Formula; Symmetry; Case; Theory; Remark; Result; experiment
monoclinic Hf2TiCo3Ge2Si; Pm; -; RPBE; doubtful: it includes the strain energy of another functional's geometry; formation energy -0.6 eV/atom; -
periclase (magnesium oxide); -; (1 1 0) facet, slab thickness = 6.0 Å; r²SCAN; -; theoretical band gap 2.5 eV; bulk MgO (Fm-3m): band gap 7.7 eV (direct, optical)
brookite (titanium dioxide); -; (0 1 0) facet, slab thickness = 4.6 Å; GGA-PBEsol; -; theoretical band gap 3.4 eV; bulk TiO2 (brookite, Pbca): band gap 3.2 eV (approximate)
trigonal YSc2N3; P-3m1; neutral vacancy on the Sc sublattice (site 2 of 3), 36 atoms per supercell; GGA-PBE; -; "mean outward shift of the defect site's first shell of neighbours 0.169 Å; largest shift of a host atom 0.171 Å"; -
monoclinic Cd2Zn3S4Se; Cm; neutral vacancy on the S sublattice (site 1 of 4), 30 atoms per supercell; GGA-PBE; -; "mean outward shift of the defect site's first shell of neighbours -0.027 Å; largest shift of a host atom 0.926 Å"; -
WIrO4; Cmmm; -; GGA-PBEsol; -; density of states within about 0.2 eV of the Fermi level 0.270 states/eV per atom; -
tetragonal GaAl2NP2; I-4m2; (1 0 0) facet, slab thickness = 5.5 Å; HSE06@PBE; -; theoretical band gap 0.9 eV; -
BiSbTe3; -; neutral Bi-on-Te antisite (next to 1 Bi and 2 Sb) in a sheet, 20-atom cell; GGA-PBE; -; "height between the outermost atoms 7.657 Å; mean outward shift of the defect site's first shell of neighbours -0.064 Å; largest shift of a host atom 0.135 Å"; -
InGaS2; R3m; sheet, 1 layer; DFT-LDA; -; theoretical band gap 2.1 eV; -
δ′-niobium nitride; P63/mmc; (11-20) facet, slab thickness = 8.9 Å; GGA-PBEsol; -; density of states within about 0.2 eV of the Fermi level 0.414 states/eV per atom; -
monoclinic TaNb3Ge2Se2; C2; -; WC; -; volume 18 Å³/atom; -
BaSrCu4O4; I-4m2; -; rigid-ion Morse (force field); doubtful: it relaxed to a cell whose proportions differ from the given one's by over 8%; volume 15 Å³/atom; -
orthorhombic barium fluoride; Pnma; -; GGA-PBE; -; volume 19 Å³/atom; BaF2 (Fm-3m): volume 19.86 Å³/atom (diffraction)
trigonal CoNi2Si6; P-3m1; -; DFT-LDA; -; density of states within about 0.2 eV of the Fermi level 0.187 states/eV per atom; -
rhombohedral Ta3MoO6; R3; -; PET-OMat-S (machine-learned potential); -; volume 12 Å³/atom; -
orthorhombic Zr2VW3Si3; Amm2; -; r²SCAN; -; formation energy -0.4 eV/atom; -